How well do first-principles methods describe SiC4N4H10 (P21)?

Volume. Calculations give 9.87 Å³/atom with r2SCAN+rVV10 and 10.87 Å³/atom with r²SCAN. In the lab it is 10.52 Å³/atom (133 K, diffraction).